Simulation summary

Calculations on ZrPtSi (space group F-43m, No. 216) with MACE-MPA-0 (machine-learned potential) (remark: without LO-TO splitting) yield a highest zone-center phonon of 277 cm-1. Measurements on GaN (P63mc) find a highest zone-centre phonon of 692 cm⁻¹ (300 K, inelastic x-ray scattering). With PBE+D3(BJ)-ATM, we obtain for wurtzite GaN (space group P63mc) (remark: without LO-TO splitting) a highest zone-center phonon of 672 cm-1. When InP (zinc blende, F-43m) is measured, the highest zone-centre phonon is 305 cm⁻¹ (single crystal, 300 K, Raman scattering). Calculations on wurtzite indium(III) phosphide (space group P6<sub>3</sub>mc, No. 186) with PBEsol (remark: without LO-TO splitting) yield a highest zone-center phonon of 329 cm-1. With PBE+D3(BJ), we obtain for SnSSe (space group P6<sub>3</sub>mc, No. 186) (+1.5% biaxial strain parallel to (0001)) (remark: without LO-TO splitting) a highest zone-center phonon of 307 cm-1. With Tersoff (force field), we obtain for a sheet of BN (-2.4% uniaxial strain along a shortest lattice vector) (remark: without LO-TO splitting) a highest zone-center phonon of 1745 cm-1. With PET-OMat-S (machine-learned potential), we obtain for ScTaMnCo (space group P4mm, No. 99) (remark: without LO-TO splitting) a highest zone-center phonon of 281 cm-1. Calculations on LuSbO<sub>3</sub> (space group R-3, No. 148) with MACE-MPA-0 (machine-learned potential) (remark: without LO-TO splitting) yield a highest zone-center phonon of 704 cm-1. Calculations on RbInZr<sub>2</sub>O<sub>6</sub> (space group I-42m, No. 121) with MACE-MPA-0+D3(BJ) (machine-learned potential) (remark: without LO-TO splitting) yield a highest zone-center phonon of 744 cm-1. Calculations on Cd<sub>2</sub>Zn<sub>2</sub>S<sub>3</sub>Se (space group Cm, No. 8) with SevenNet-l3i5 (machine-learned potential) (remark: without LO-TO splitting) yield a highest zone-center phonon of 293 cm-1. Calculations on CdCl2-type nickel dichloride (space group R-3m, No. 166) with LDA (remark: without LO-TO splitting) yield a highest zone-center phonon of 283 cm-1. Calculations on ScCoPd (space group Imma, No. 74) with MACE-MPA-0 (machine-learned potential) (remark: without LO-TO splitting) yield a highest zone-center phonon of 267 cm-1. As measured, CdTe (F-43m) has a highest zone-centre phonon of 141 cm⁻¹ (Raman scattering). With PBE, we obtain for zinc-blende CdTe (space group F-43m) (remark: without LO-TO splitting) a highest zone-center phonon of 131 cm-1. With PET-MAD-S 1.6 (machine-learned potential), we obtain for B1 zirconium mononitride (+3% biaxial strain parallel to (001)) (remark: without LO-TO splitting) a highest zone-center phonon of 495 cm-1. Calculations on W<sub>2</sub>IrNi (space group Pmmm, No. 47) with PET-OMat-S (machine-learned potential) (remark: without LO-TO splitting) yield a highest zone-center phonon of 234 cm-1. Calculations on InGaAlAs<sub>3</sub> (space group Cm, No. 8) with PET-MAD-S 1.6 (machine-learned potential) (remark: without LO-TO splitting) yield a highest zone-center phonon of 348 cm-1. Calculations on La<sub>2</sub>FeAl<sub>3</sub> (space group R-3m, No. 166) with PET-OMat-S (machine-learned potential) (remark: without LO-TO splitting) yield a highest zone-center phonon of 298 cm-1. Calculations on lead monoxide (space group Pmn2<sub>1</sub>, No. 31) with LDA (remark: doubtful; without LO-TO splitting) yield a highest zone-center phonon of 415 cm-1. With PBEsol, we obtain for B2 FeRh (space group Pm-3m) (remark: without LO-TO splitting) a highest zone-center phonon of 198 cm-1. Calculations on Cd2Zn (space group I4/mmm) with PBE (remark: without LO-TO splitting) yield a highest zone-center phonon of 166 cm-1. Calculations on PbMgSeTe (space group P3m1, No. 156) with PET-OMat-S (machine-learned potential) (remark: without LO-TO splitting) yield a highest zone-center phonon of 257 cm-1. Experimentally, SiC (3-layer polytype, F-43m) at ambient pressure has a highest zone-centre phonon of 795 cm⁻¹ (Raman). Calculations on 4H-SiC (space group P63mc) (at 2.5 GPa) with PET-MAD-S 1.6 (machine-learned potential) (remark: without LO-TO splitting) yield a highest zone-center phonon of 917 cm-1. Calculations on In2SeS (space group P-6m2) with PET-MAD-S 1.6+D3(BJ) (machine-learned potential) (remark: without LO-TO splitting) yield a highest zone-center phonon of 285 cm-1. Calculations on C15 ZrV<sub>2</sub> with PBEsol (remark: without LO-TO splitting) yield a highest zone-center phonon of 255 cm-1. Calculations on Cd<sub>6</sub>S<sub>3</sub>SeTe<sub>2</sub> (space group P3m1, No. 156) with Stillinger-Weber (force field) (remark: without LO-TO splitting) yield a highest zone-center phonon of 359 cm-1. Calculations on a sheet of SbI3 with r2SCAN (remark: without LO-TO splitting) yield a highest zone-center phonon of 179 cm-1. With SevenNet-l3i5 (machine-learned potential), we obtain for TiCd2 (space group P63/mmc) (remark: without LO-TO splitting) a highest zone-center phonon of 234 cm-1. With LDA, we obtain for 1T-NiTe2 (space group P-3m1) (-0.75% biaxial strain in the (10-10) plane) (remark: without LO-TO splitting) a highest zone-center phonon of 229 cm-1. When unstrained ZnS (F-43m) is measured, the highest zone-centre phonon is 276.9 cm⁻¹ (inelastic neutron scattering at room temperature). With PBEsol, we obtain for zinc-blende ZnS (space group F-43m, No. 216) ([111] axis strained uniaxially by +0.8%) (remark: without LO-TO splitting) a highest zone-center phonon of 279 cm-1. Calculations on PbSnP<sub>2</sub> (space group R3m, No. 160) (+3% biaxial strain parallel to (0001)) with PBE+D3(BJ) (remark: without LO-TO splitting) yield a highest zone-center phonon of 356 cm-1. In experiments on unstrained SrTiO3 (cubic perovskite, Pm-3m), the highest zone-centre phonon is 544 cm⁻¹ (single crystal, 300 K, infrared ellipsometry). Calculations on cubic SrTiO3 (space group Pm-3m) (-1.2% biaxial strain in the (110) plane) with PBE (remark: without LO-TO splitting) yield a highest zone-center phonon of 534 cm-1. With MACE-MPA-0 (machine-learned potential), we obtain for NbZrO<sub>4</sub> (space group P-4m2, No. 115) (remark: without LO-TO splitting) a highest zone-center phonon of 566 cm-1. Calculations on MgSc<sub>2</sub>Si<sub>2</sub>O<sub>8</sub> (space group P-3c1, No. 165) with MACE-MPA-0 (machine-learned potential) (remark: without LO-TO splitting) yield a highest zone-center phonon of 1062 cm-1.